Calculated properties

Calculations on MgCo2SiC (space group Cmcm) with r²SCAN yield a theoretical band gap of 0.0 eV.
Calculations on MgMo2O7 (space group P2_1) with DD-r2SCANH with spin-orbit coupling yield a theoretical band gap of 7.3 eV.
With r²SCAN, we obtain for Cu2ZnGa (space group P4/nmm) a theoretical band gap of 0.0 eV.
With HSE06, we obtain for chalcopyrite CuAlS2 (space group I-42d) a theoretical band gap of 3.2 eV. As measured, it has a band gap of 3.45 eV.
With HSE06, we obtain for PbZn4Sn3O12 (space group R3) a theoretical band gap of 2.5 eV.
Calculations on NbO(AsO4) (space group C2) with HSE06 yield a theoretical band gap of 4.7 eV.
With r²SCAN, we obtain for Ta3Ni4Sn4 (space group I-42m) a theoretical band gap of 0.0 eV.
Calculations on PbSb2O6-type SrSb2O6 with r²SCAN yield a theoretical band gap of 3.7 eV. Measurements on SrSb2O6 (P-31m) find a band gap of 5.0 eV (powder, optical).